Calculated properties

With r²SCAN, we obtain for T′-phase La₂CuO₄ (biaxially strained by +2% in the (001) plane) (remark: doubtful) a phonon-limited electrical resistivity ρc at 300 K of 93990 μΩ·cm. With TM, we obtain for BaCuInSn (space group R3m) (remark: doubtful: it includes the strain energy of another functional's geometry) a formation energy per atom of -0.33 eV/atom. With LDA, we obtain for Ba₂Mg₃Al (space group R3̄m) an average DOS within approximately ±0.2 eV of the Fermi level of 0.820 states/eV per atom. With GGA-PBEsol, we obtain for NaIrSe₂ (space group R3m) a stiffness matrix element C13 of 37.86 GPa, a stiffness matrix element C33 of 70.05 GPa, a stiffness matrix element C44 of 9.85 GPa, a VRH Poisson's ratio of 0.340, a polycrystalline P-wave velocity of 3.514 km s⁻¹ and a polycrystalline shear wave velocity of 1.731 km s⁻¹. With GFN1-xTB (tight binding), we obtain for B₃N₂P (space group Imm2) (+3.6% (100) biaxial strain, out-of-plane dimension fixed) (remark: without LO-TO splitting) a highest Γ-point phonon frequency of 902 cm-1. With GGA-PBEsol, we obtain for GaB3N4 (space group Cm) a bulk modulus of 303 GPa. With HSE, we obtain for LuNi₄Au (space group F4̄3m) (same cell size and shape as HfNi₄Au) (remark: without LO-TO splitting) a highest Γ-point phonon frequency of 361 cm-1. In the lab, unstrained B2S3 (P21/c) shows a volume of 20.04 Å³/atom (diffraction). With SevenNet-0 (machine-learned potential), we obtain for B2S3 (space group Cmc21) (-0.5% uniaxial strain along [100]) a volume of 15.4 Å³/atom. Calculations on MgAlSiN₃ (space group P2₁) with PET-MAD-S 1.6 (machine-learned potential) yield a bulk modulus of 177 GPa. With GGA-PBEsol, we obtain for Na2SrGeI6 (space group R3) (remark: without LO-TO splitting) a highest Γ-point phonon frequency of 153 cm-1. Calculations on CaMgAgAlS₄ (space group I4̄) with LDA (remark: doubtful: it includes the strain energy of another functional's geometry) yield a formation energy per atom of -1.28 eV/atom. In the lab, Ga2O3 (β) shows a band gap of 4.6 eV (bulk sample, REELS). With GGA-PBEsol, we obtain for delta-Ga₂O₃ a calculated band gap of 2.48 eV. Calculations on 3R-NbS₂ (biaxially strained by -0.5% in the (0001) plane) with r²SCAN+D3(BJ) yield a volume of 19.3 Å³/atom. Calculations on 1T-TiS₂ (applied [11̄00]–[112̄0] shear of +3.6%) with rVV10 (remark: without LO-TO splitting) yield a highest Γ-point phonon frequency of 349 cm-1. With LDA, we obtain for HfRuNiAl (space group F4̄3m) an average DOS within approximately ±0.2 eV of the Fermi level of 0.642 states/eV per atom and an average Fermi velocity of 4.107 10⁵ m/s. With HSE06+BSE, we obtain for YScNb₂O₈ (space group P2) a binding energy of the lowest zero-momentum exciton of 0.805 eV, a lowest optically allowed excitonic transition energy of 4.569 eV and a BSE refractive index at 589 nm of 2.285.